How well do first-principles methods describe C12H16N6NiO2S2 (P-1)?

Volume
- calculated, r2SCAN+rVV10: 10.27 Å³/atom
- expt.: 11.05 Å³/atom (293 K, diffraction)